[r2SCAN with spin-orbit coupling] BiP (No. 186): electronic band gap (r2SCAN meta-GGA, SOC included) = 0.00 eV, topological bandgap E_g from r2SCAN = 0.00 eV
[r²SCAN] WAgNaO₄ (No. 4): magnetization M = 0.00 Bohr magnetons per atom
[r²SCAN] AuCu3-type Sn₃Th (No. 221): formation energy from the elements = -0.42 eV atom⁻¹
[r²SCAN] ZnSi₂As₂ (No. 17): formation energy from the elements = -0.10 eV atom⁻¹
[r²SCAN] InPt₄PdSi (No. 123): calculated band gap = 0.00 eV
[r²SCAN] Rb2Sr2W3O12 (R-3m): volumetric mass density = 6.69 g/cc, signed distance to the hull of all other phases (positive above) = 57 meV/atom, cohesive energy E_c = 5.96 eV atom⁻¹
[a learned potential, Reuss's bound at 300 K, on a structure that the potential relaxed and DFT didn't] BeB₂C₂ (No. 26): K_R (300 K, MLIP) = 143.8 GPa
[r²SCAN] AgPd₅P (No. 123): hyperbolic window width ΔE = 0.00 eV, chroma C* = 3, lightness L* = 79, red–green coordinate a* = 1, b* (yellowness/blueness) = 3, lowest of the three principal plasma energies = 4.89 eV
[r2SCAN+rVV10] ordered Sn₀.₅Ge₀.₅Te (No. 160): formation energy from the elements = -0.16 eV atom⁻¹
[r²SCAN] AuIn2 (Fm-3m): volumetric mass density = 9.99 g/cc, cohesive energy E_c = 3.05 eV atom⁻¹, density of states at the Fermi energy = 0.328 per eV per atom [experiment: density = 10.3 g/cm³]
[r²SCAN] Pb₂Y (No. 63): volumetric mass density = 9.77 g/cc, signed distance to the hull of all other phases (positive above) = -11 meV/atom, cohesive energy E_c = 3.76 eV atom⁻¹, density of states at the Fermi energy = 0.452 per eV per atom
[r2SCAN+rVV10, from the optical spectrum] SnNaF (No. 123): plasma frequency of the conduction electrons = 6.54 eV
[r2SCAN+rVV10] SO₂ (No. 92): volume per atom = 17.2 A^3/atom [experiment: SO2 (Aea2): volume = 18.45 Å³/atom (143 K, diffraction)]
[r²SCAN] Rh₂ZrMg (No. 225): volumetric mass density = 8.27 g/cc, signed distance to the hull of all other phases (positive above) = -61 meV/atom, cohesive energy E_c = 5.42 eV atom⁻¹, density of states at the Fermi energy = 0.23 per eV per atom
[r2SCAN+rVV10] LuRuH (P4/mmm): magnetization M = 0.00 Bohr magnetons per atom
[r²SCAN] Au4HgPbSb2 (Pm): calculated band gap = 0.00 eV
[rev-vdW-DF2] TiSi2 (I4/mmm): formation energy from the elements = -0.35 eV atom⁻¹ [experiment: TiSi2 (Fddd): formation enthalpy = -42.9 kcal/mol (298 K)]
[HSE] AuAgS (No. 57): calculated E_g (direct) = 1.30 eV
[r²SCAN] CaAgCl₃ (No. 63): formation energy from the elements = -1.86 eV atom⁻¹
[GGA-PBEsol] NaNO3 (Cc): formation energy from the elements = -1.02 eV atom⁻¹ [experiment: NaNO3 (soda niter, R-3c): formation enthalpy = -111.82 kcal/mol, or -0.9698 eV/atom]
[HSE] GaCu₂BSe₄ (No. 82): volume per atom = 19.5 A^3/atom
[r2SCAN+rVV10] ordered LiI₀.₂₅Cl₀.₇₅ (No. 221): formation energy from the elements = -1.86 eV atom⁻¹
[rev-vdW-DF2] WTaS₄ (No. 6): volumetric mass density = 7.38 g/cc, signed distance to the hull of all other phases (positive above) = 8 meV/atom, density of states at the Fermi energy = 0.37 per eV per atom
[HSE] SnCu₂BaTe₄ (No. 40): calculated E_g (direct) = 1.33 eV